With MACE-MPA-0 (machine-learned potential), we obtain for CdZnSi₂O₆ in R3, no. 146 an incompressibility of 105 GPa. With GGA-PBE, we obtain for ZrNbF₆ in Fm3̄m, no. 225 an incompressibility of 93 GPa. With MACE-MPA-0 (machine-learned potential), we obtain for zincblende mercury selenide in F4̄3m, no. 216 (using the CdSe cell parameters) an incompressibility of 44 GPa. When unstrained HgSe (F-43m) is measured, the bulk modulus is 50 GPa. With PET-MAD-S 1.6 (machine-learned potential), we obtain for CdO (cadmium oxide) in P4₂/mnm, no. 136 an incompressibility of 96 GPa. As measured, CdO (monteponite, Fm-3m) has a bulk modulus of 148 GPa (isothermal). Calculations on NaLaTi2O6 in P4/mmm with MACE-MPA-0+D3(BJ) (machine-learned potential) yield an incompressibility of 196 GPa. With PET-OMat-S+D3(BJ) (machine-learned potential), we obtain for La₂SSe₂ in P6̄m2, no. 187 an incompressibility of 50 GPa. Calculations on wurtzite gallium arsenide in P6₃mc, no. 186 with PET-OMat-S (machine-learned potential) yield an incompressibility of 58 GPa. In experiments on GaAs (F-43m), the bulk modulus is 75.4 GPa (single crystal, 298 K, from single-crystal elastic constants). With PET-OMAD-S (machine-learned potential), we obtain for Pt₈GeSi₃ in P2/m, no. 10 an incompressibility of 211 GPa.